## PrPdSb (P6₃mc)
r2SCAN results
bulk modulus: 85 GPa

## ZnBe2Cl6 (Ibam)
r²SCAN+rVV10 results
net magnetic moment: 0.00 μB/atom

## CsLiWO4 (I-4)
r2SCAN results
volume: 20.6 Å³/atom

## AcAl₂Si₂ (P3̄m1)
PBEsol results
resistivity at 300 K of a square wire 8 nm wide: 25.5 μΩ cm

## rock-salt tin arsenide (Fm3̄m)
anisotropic Eliashberg theory in PBEsol results
superconducting temperature by anisotropic Eliashberg theory: 0.7 K
measured: superconducting temperature = 3.6 K (roughly, from the resistivity, on a crystal)

## β-tin (I4₁/amd)
r2SCAN results
density: 7.15 g/cm³
cohesive energy: 3.13 eV/atom
states at Fermi level: 0.44 per eV per atom
measured: density = 7.28 g/cm³ (body-centred tetragonal), cohesive energy = 3.12 eV per atom (sublimation energy)

## K2TaNbO6 (Pm)
HSE06 results
calculated least direct gap: 3.58 eV
calculated band gap with spin-orbit coupling: 3.50 eV
measured: KTa0.5Nb0.5O3 (alloy): band gap = 3.6 eV

## hexagonal lithium zinc antimonide (P6₃mc)
Boltzmann equation in r²SCAN results
mean lattice thermal conductivity in r2SCAN at 300 K: 2.1 W/(m K)